crystal  symmetry  case  lab value  method  remark  result
iron palladium  No. 166  -1% equibiaxial strain in (0001)  -  GGA-PBEsol  -  strain component in the direction normal to (0001) 0.699 %
SrCoOSe  No. 63  -  -  SevenNet-l3i5 (machine-learned potential)  -  frequency of the lowest Γ-point optical mode (negative values denote imaginary frequencies) -57.15 cm^-1
KLiTa2O6  No. 146  -  -  GGA-PBEsol  -  ΔHf -2.72 eV atom⁻¹
ordered Ta0.5Nb0.5Ru3  No. 123  -1.5% strain applied along the [100] axis  -  r²SCAN  -  DOS within ~0.2 eV of EF 1.101 states/eV per atom; longitudinal stress in uniaxial tension (+) or compression (−) -3.150 GPa
Li3Ag3Sn2  No. 25  -3% equibiaxial strain in (001)  -  SevenNet-0 (machine-learned potential)  -  mean atomic volume 18.2 Å³/atom
germania  No. 119  -  GeO2 (phase not stated): formation enthalpy = -554.8 kJ/mol (298 K)  r²SCAN  doubtful: it includes the strain energy of another functional's geometry  ΔHf -1.72 eV atom⁻¹
lanthanum arsenide  No. 225  keeping the LaSb lattice  -  GGA-PBE  -  GH 26.38 GPa; isotropic Young's modulus in the Voigt–Reuss–Hill (VRH) scheme 61.23 GPa; single-crystal elastic constant C11 60.31 GPa; single-crystal elastic constant C12 14.93 GPa; single-crystal elastic constant C44 29.18 GPa
NiCoF2Cl2  No. 65  -  -  GGA-PBE  -  magnetization M 0.17 μB/atom
HfNb7C2N6  No. 25  -3.6% equibiaxial strain in (100)  -  GGA-PBE  -  theoretical VBM–CBM gap 0.00 eV
manganese(II) telluride  No. 225  -  MnTe (P63/mmc): volume = 25.25 Å³/atom (diffraction)  CHGNet 0.3.0 (machine-learned potential)  -  mean atomic volume 23.7 Å³/atom
antimony sulfide  No. 12  uniaxial ε_[100] = -4.5%, ε⊥ = 0  -  PBE+D3(BJ)  -  nearest-neighbor distance averaged over all atoms 2.510 angstrom; shortest bond length from S to its first coordination sphere 2.485 angstrom; distance from sulfur to the furthest atom in its first coordination sphere 2.656 angstrom
ordered WGe0.5Si1.5  No. 38  -1.5% equibiaxial strain in (100)  -  GGA-PBEsol  -  distance from tungsten to the furthest atom in its first coordination sphere 2.648 angstrom; strain component in the direction normal to (100) 0.535 %